First-principles data

Q: What does RPBE give for wolframite-type InNbO₄?
A: The bulk modulus B is 149 GPa.
Experiment gives it a bulk modulus of 179 GPa (powder, synchrotron X-ray diffraction under pressure).

Q: What does r²SCAN give for Heusler Ni₂TaAl?
A: The lattice parameter a is 5.935 Å.
As measured, it has a = 5.949 Å (Cu2MnAl type).

Q: What does HSEsol give for Tl₃TaS₄ [I4̄3m, #217]?
A: The E_f is -0.7 eV per atom.

Q: What does MS2 give for Li₂WO₃(TeO₃) [P2₁/c, #14]?
A: The lattice parameter a is 5.359 Å, the lattice constant b is 12.921 Å, the lattice parameter c is 8.495 Å and the unit cell parameter beta is 125.07 deg.

Q: What does HSE06+D3 give for goslarite (ZnSO₄·7H₂O)?
A: The lattice parameter a is 6.673 Å, the lattice constant b is 11.798 Å and the lattice parameter c is 11.937 Å.

Q: What does HSE give for wurtzite BeO (at the r2SCAN geometry)?
A: The calculated band gap is 9.6 eV.
Experimentally, it has a band gap of 10.6 eV.

Q: What does r²SCAN0 give for rock-salt SrTe [Fm3̄m, #225]?
A: The cell volume per atom is 38 Å3/atom.

Q: What does MS2 give for CuCrO2 [R-3m]?
A: The polycrystalline shear modulus G is 60.7 GPa, the effective isotropic Young modulus Y is 163 GPa, the ν_iso is 0.342, the single-crystal elastic constant C11 is 231 GPa, the single-crystal elastic constant C12 is 81.5 GPa and the single-crystal elastic constant C13 is 142 GPa.
In experiments on it, the C11 is 242 GPa (experimental value quoted from Aktas et al.).

Q: What does r²SCAN give for Ba₂ZnWO₆ [Fm3̄m, #225] (at the r2SCAN+rVV10 geometry)?
A: The electronic dielectric constant is 4.58.

Q: What does GGA-PBEsol give for B2 GdRh?
A: The lattice parameter a is 3.405 Å.
When GdRh (Pm-3m) is measured, a = 3.44 Å (CsCl type).

Task: estimate the LC-ωPBE result for NaCl-type NdN (at the r2SCAN geometry) (remark: 4f levels left out).
Answer: calculated band gap 5.0 eV

Task: estimate the revPBE+D3 result for rutile MnF₂ [P4₂/mnm, #136] (remark: D3 may have made this false).
Answer: polycrystalline shear modulus G 25.2 GPa, effective isotropic Young modulus Y 68.8 GPa, ν_iso 0.364, single-crystal elastic constant C11 94.2 GPa, single-crystal elastic constant C12 79.7 GPa and single-crystal elastic constant C13 68.8 GPa
In experiments on MnF2 (P42/mnm), the shear modulus is 30 GPa (single crystal, Voigt-Reuss-Hill average of measured single-crystal constants), the Poisson's ratio is 0.349 (rutile, 293 K, Hill average of single-crystal constants, pulse ultrasonic), the C11 is 105 GPa (single crystal, 200 K, ultrasonic velocity), the C12 is 79.7 GPa (295 K, average of earlier room-temperature measurements) and the C13 is 70.9 GPa (295 K, average of earlier room-temperature measurements).

Task: estimate the revTPSS result for Ni.
Answer: spin magnetic moment μ_S on the nickel atom 0.70 μB
Measurements on it find an ordered moment of 0.62 μB (for Ni, neutron scattering).

Task: estimate the r²SCAN+D3 result for calcite-type NiCO₃ (remark: D3 may have made this false).
Answer: cell volume per atom 9 Å3/atom
When it is measured, the volume is 9.05 Å³/atom (diffraction).

Task: estimate the PBE0 result for double perovskite Ba₂MgWO₆ [Fm3̄m, #225].
Answer: highest zone-center phonon frequency with LO-TO splitting 833 1/cm

Task: estimate the r²SCAN+rVV10, corrected for spin-orbit coupling result for Pb₃Bi(PO₄)₃ [Cc, #9].
Answer: calculated min. direct gap 3.46 eV

Q: What does r²SCAN give for alpha-Cr₂O₃?
A: The E_f is -2.4 eV per atom.
In the lab, it shows a formation enthalpy of -1139.7 kJ/mol, or -2.3624 eV/atom (298 K).

Q: What does revPBE give for orthorhombic SmAlO₃ (remark: of the electrons alone, at long wavelengths)?
A: The optical index n is 2.08 and the birefringence is 0.0405.

Q: What does r²SCAN give for rock-salt KBr?
A: The polycrystalline shear modulus G is 8.68 GPa, the single-crystal elastic constant C11 is 38.8 GPa and the single-crystal elastic constant C33 is 38.8 GPa.
Experimentally, it has a shear modulus of 7.9 GPa (298 K, Hill average of single-crystal elastic constants, ultrasonic) and a C11 of 34.6 GPa (adiabatic).

Task: estimate the HSE result for fcc Sr.
Answer: bulk modulus B 11 GPa
In the lab, Sr (Fm-3m) shows a bulk modulus of 12 GPa.

Q: What does MS2 give for scheelite SrWO₄ [I4₁/a, #88]?
A: The E_f is -2.7 eV per atom.
Experimentally, it has a formation enthalpy of -1639 kJ/mol (298 K, Barin's thermochemical tables).

Q: What does r²SCAN+D4 give for W?
A: The bulk modulus B is 326 GPa.
Experiment gives W (Im-3m) a bulk modulus of 323.2 GPa (300 K).

Q: What does r²SCAN0 give for Cu2CdSiS4 [Pmn21]?
A: The calculated min. direct gap is 3.33 eV.
When it is measured, the band gap is 2.45 eV (orthorhombic).

Task: estimate the AM05 result for zinc-blende GaAs [F-43m] (remark: without LO-TO splitting).
Answer: top zone-centre optical mode 261 1/cm
Experimentally, it has a highest zone-centre phonon of 269.1 cm⁻¹ (polycrystal, 295 K, micro-Raman).

Task: estimate the vdW-DF2 result for Nb.
Answer: lattice parameter a 3.379 Å
As measured, it has a = 3.29 Å (bcc).

Task: estimate the r²SCAN+rVV10 result for LaTi₂Al₂₀ [Fd3̄m, #227].
Answer: atomization energy per atom 4.11 eV per atom

Task: estimate the HSE result for kagome Fe₃Sn₂ [R3̄m, #166].
Answer: cell volume per atom 17 Å3/atom

Q: What does r²SCAN+D3 give for CdSiO3 [P21/c]?
A: The cell volume per atom is 13 Å3/atom.
Experiment gives CdSiO3 (P21/c) a volume of 12.62 Å³/atom (293 K, diffraction).

Q: What does r²SCAN+D4 give for Co₃O₄ [Fd3̄m, #227]?
A: The spin magnetic moment μ_S on the cobalt atom is 2.33 μB.
In experiments on Co3O4 (Fd-3m), the ordered moment is 3.02 μB (normal spinel, for Co).

Q: What does optB86b-vdW give for YbAgGe [P6̄2m, #189]?
A: The single-crystal elastic constant C33 is 103 GPa, the single-crystal elastic constant C44 is 51.9 GPa and the single-crystal elastic constant C66 is 31.2 GPa.
In experiments on it, the C33 is 39.7 GPa (hexagonal, single crystal, 4.2 K, zero field, ultrasonic phase comparison), the C44 is 34.4 GPa (ZrNiAl type, single crystal, 4.2 K, ultrasonic phase comparison) and the C66 is 25 GPa (single crystal, 4.2 K, zero magnetic field, ultrasonic phase comparison).

Task: estimate the vdW-DF-cx result for CsDyZnTe₃ [Cmcm, #63].
Answer: cell volume per atom 35 Å3/atom
As measured, it has a volume of 35.46 Å³/atom (153 K, diffraction).

Task: estimate the r²SCAN result for C15 LaIr₂.
Answer: E_f -0.8 eV per atom